Computed values

DFT-LDA gives a (001)-oriented surface of rock-salt hafnium carbide (4.6 Å thick film) (remark: doubtful: it includes the strain energy of another functional's geometry) an E_surf of 2.24 J/m^2. Experiment gives HfC (phase not stated) a mean surface energy of 1.825 J/m² (1773 K, multiphase equilibrium).
DFT (PBE) predicts that a (001)-oriented surface of rock-salt lead(II) sulfide (9.0 Å thick film) has an E_vac − E_VBM of 4.50 eV. When PbS (Fm-3m) is measured, the ionisation energy is 5 eV (photoemission threshold).
SevenNet-0 (machine-learned potential) gives ZrTiO4 [Pmma] an enthalpy of formation of -3.20 eV per atom. When ZrTiO4 (alloy, Pbcn) is measured, the formation enthalpy is -2024 kJ/mol, or -3.496 eV/atom (298.15 K, oxide-melt solution calorimetry).
DFT (PBE) predicts that substitutional In on the Si site (site 1 of 2) in HfTiSi2C4 [#156] (1-in-8 replacement) has a substitution energy E_sub of 2.76 eV.
r2SCAN meta-GGA predicts that substitutional Ga on the Ge site (site 1 of 2) in HfZrGe2O8 [#5] (1-in-4 replacement) has a total spin magnetic moment of the cell of 1 μB and a maximum site-projected spin moment of 0.112 μB.
DFT (PBEsol) predicts that a (001)-oriented surface of Co2GeSi [#4] (17.8 Å thick film) has a work function Φ of 4.61 eV.
r2SCAN meta-GGA predicts that Zn substituting for Mg (next to 1 S and 3 Te) in Mg3S2Te [P3m1] (1 in 12) has a unit-cell parameter a of 4.170 Å, a cell length c of 10.25 Å, a mean distance between the dopant and its 4 nearest neighbours of 2.540 Å and a ΔV_atom/V_atom of -1.234 %.
PBE+D3(BJ) gives a neutral C-site vacancy (site 1 of 3) in Si2CGe [#8] (calculated in a cell of 36 atoms) a DOS within ~0.4 eV of EF of 0.133 states/eV per atom.
PET-OMAD-S (machine-learned potential) predicts that a neutral Sb self-interstitial in GeSb2SeTe3 [#160] (supercell size: 28 atoms, reference: pure elements) has a formation energy E_f of 1.48 eV.
WC predicts that AlTaO4 (aluminum tantalate) [#12] (remark: doubtful: it includes the strain energy of another functional's geometry) has an enthalpy of formation of -2.97 eV per atom.
DFT (PBE) predicts that the (010) surface of Na2CoSnO4 [C2/m] (4.7 Å film) has a total magnetic moment per atom of 0.46 Bohr magnetons per atom.
r2SCAN meta-GGA gives a neutral Ge-site vacancy in tetragonal germania (calculated in a cell of 48 atoms) a total spin magnetic moment of the cell of 4 μB and a maximum site-projected spin moment of 0.451 μB.
MACE-MPA-0 (machine-learned potential) gives L12 Ni3Pt a bulk modulus of 213 GPa.
BLYP gives the (100) surface of Ti2SiGe [Pmn21] (9.2 Å film) a work function Φ of 3.43 eV.
MACE-MPA-0 (machine-learned potential) gives a neutral B-site vacancy (site 2 of 2) in CoNiB2 [#38] (supercell size: 24 atoms, reference: pure elements) a formation energy E_f of 0.41 eV.
PET-OMAD-S+D3(BJ) (machine-learned potential) predicts that KNaAlGaTe4 [#23] has an enthalpy of formation of -0.65 eV per atom.
revPBE gives the (001) surface of rock-salt VC [Fm-3m] (14.4 Å film) (remark: doubtful: it includes the strain energy of another functional's geometry) an E_surf of 0.97 J/m^2. Experiment gives VC (Fm-3m) a mean surface energy of 1.35 J/m².
r2SCAN meta-GGA gives a (111)-oriented surface of face-centered cubic ruthenium (8.8 Å thick film) a DOS within ~0.2 eV of EF of 1.632 states/eV per atom.
LAK gives a (11-20)-oriented surface of YSeH [#187] (5.7 Å thick film) an EA of 3.05 eV.
DFT (PBEsol) predicts that a (001)-oriented surface of rock-salt titanium carbide (12.9 Å thick film) has a DOS within ~0.2 eV of EF of 0.132 states/eV per atom.
r2SCAN meta-GGA gives a 2D form of Ga2TeSe (remark: doubtful) an E_vac − E_VBM of 5.68 eV.
PBE+D3(BJ) gives YTaBr3Cl5 [#1] a volume of 30.0 Å^3/atom.
r2SCAN meta-GGA gives a (001)-oriented film of Ta2NbGe4Si2 (slab thickness of about 13 Å, indexed in the ordered cell, Ge atoms nearest the surface replaced with V) a DOS within ~0.2 eV of EF of 0.737 states/eV per atom, a near-EF spin polarization of -6.63 % and a maximum site-projected spin moment of 1.684 μB.
DFT (PBE) predicts that substitutional Se on the Br site in RbPb2PBr2 [#187] (12.5% Se substitution) (remark: doubtful: the moment doesn't fit the electron count, so bands are partly filled on this k-mesh) has a total spin magnetic moment of the cell of 0.735 μB and a maximum site-projected spin moment of 0.130 μB.
DFT (PBEsol) predicts that the (11-20) surface of PtTe [R-3m] (7.9 Å film) has a mean NN distance of 2.586 Å, a z_max − z_min of the slab's atomic positions of 6.160 Å and a min. internuclear distance of 2.571 Å.
DFT-LDA gives a (001)-oriented surface of titanium dioxide-II (7.3 Å thick film) an E_surf of 1.64 J/m^2. When TiO2 (rutile, P42/mnm) is measured, the mean surface energy is 2.2 J/m² (surface enthalpy).
PBE0@PBE predicts that a (11-20)-oriented surface of Al2PAs [#160] (5.9 Å thick film) has an EA of 4.64 eV.
PBE0@PBE predicts that a (10-11)-oriented surface of Li2SnN2 [#164] (7.6 Å thick film) has a computed smallest valence-to-conduction band gap at the same k-point of 2.862 eV.
DFT (PBEsol) gives a (100)-oriented surface of InBi (indium bismuthide) [#129] (14.9 Å thick film) a work function Φ of 4.11 eV.
r²SCAN+rVV10 predicts that Sn2BiSb3Te8 [#6] has a direction-averaged hole mass mh (harmonic mean) of 0.055 m₀.
DFT (PBE) predicts that a (010)-oriented surface of W4Mo [#69] (6.7 Å thick film) (remark: doubtful: it includes the strain energy of another functional's geometry) has an E_surf of 3.28 J/m^2.
DFT (PBE) predicts that Au substituting for Zn in Mg2ZnS3 [Immm] (1 in 5) has a unit-cell parameter a of 3.683 Å, a unit-cell edge length b of 5.267 Å, a cell length c of 11.03 Å, a mean distance between the dopant and its 6 nearest neighbours of 2.679 Å and a ΔV_atom/V_atom of 2.167 %.